DFT results

At the DFT (PBEsol) level, GaAl2Sb3 (I-4m2) shows a density of 4.651 g/cc, a mean nearest-neighbour (NN) spacing of 2.661 Å, a unit-cell edge length a of 4.356 Å, a unit cell dimension c of 18.40 Å and an average distance from the Sb site to its 4 nearest neighbors of 2.664 Å.

According to DFT-LDA, HfTiO4 (hafnium titanate) (I-4m2) has a me* of 0.75 m0.

According to DFT (PBEsol), Pb3Ge2Si (P3m1) (remark: doubtful: it includes the strain energy of another functional's geometry) has a heat of formation of 0.36 eV/atom.

At the SevenNet-0 (machine-learned potential) level, Cs2Ge2Cl3Br3 (Cm) shows a V/N of 37.6 Å3/atom.

According to HSE06 hybrid DFT, marcasite iron disulphide (+2% biaxial strain in (001), no Poisson relaxation) has a calculated smallest valence-to-conduction band gap at the same k-point of 2.669 eV.

According to DFT (PBEsol), CoPdCu (P-3m1) has a V/N of 12.3 Å3/atom.

At the DFT (PBEsol) level, Al4TeSeP2 (Fmm2) shows a V/N of 20.8 Å3/atom.

In experiments on Si (Fd-3m), the volume is 20.02 Å³/atom (298 K, diffraction). According to DFT (PBE), diamond cubic elemental silicon has a V/N of 20.4 Å3/atom.

Experimentally, SrS (Fm-3m) at ambient pressure has a volume of 27.26 Å³/atom (diffraction). At the r2SCAN meta-GGA level, B1 strontium sulphide (at p = 1.5 GPa) shows a V/N of 26.9 Å3/atom.

As measured, RuS2 (Pa-3) has a band gap of 1.3 eV (pyrite, indirect, approximate, optical absorption). According to DFT-LDA, pyrite-type ruthenium disulphide (Pa-3) has a calculated E_gap of 0.43 eV.

At the DFT-LDA level, CrPCl (P-6m2) (at 4 GPa) shows a net magnetic moment μ of 0.71 Bohr magnetons per atom.

According to PW91, Li2Au (R3m) has a calculated E_gap of 0.00 eV.

At the vdW-DF-C09 level, Sn5C4Ge (R3m) (remark: doubtful: it includes the strain energy of another functional's geometry) shows a heat of formation of 0.80 eV/atom.

According to DFT (PBE), SrMgCuP2 (P3m1) has a lowest optical-branch frequency at the BZ center (negative for an imaginary mode) of 107.0 cm^-1.

According to MACE-MPA-0 (machine-learned potential), Cs3CeBr6 (Fm-3m) (at p = 1.5 GPa) has a V/N of 45.2 Å3/atom.

According to PET-OMAD-S+D3(BJ) (machine-learned potential), HfSnSSe3 (P3m1) has a compression modulus of 43 GPa.

At the PET-OMat-S (machine-learned potential) level, Hf5MoC4 (P-3m1) (at p = 2 GPa) shows a V/N of 14.6 Å3/atom.

At the DFT-LDA level, WMoS3Se (P3m1) ((0001) biaxial strain, ε = +2%) shows a me* of 0.60 m0.

At the PET-MAD-S 1.6 (machine-learned potential) level, Au3In (P-3m1) (remark: doubtful: it relaxed to a cell whose proportions differ from the given one's by over 8%) shows a heat of formation of -0.04 eV/atom.

According to DFT (PBEsol), HfZrN2 (P3m1) has a heat of formation of -1.94 eV/atom.

At the r2SCAN meta-GGA level, PbZnSnSe4 (I-4) (-1% [001] uniaxial strain) shows a mean transverse normal strain of 0.258 %.

At the DFT (PBEsol) level, HfNi2 (Fd-3m) (at the lattice parameters of HfZn2) shows an electronic density of states near the Fermi level (within about 0.2 eV) of 0.658 states/eV per atom and a max. atomic spin moment ms of 0.000 Bohr magnetons.

According to PET-OMat-S (machine-learned potential), TiSi (titanium monosilicide) (Cmmm) has a V/N of 14.6 Å3/atom.

At the DFT (PBE) level, LiNbS3 (R3c) ((0001) biaxial strain, ε = -3%) shows a me* of 0.69 m0.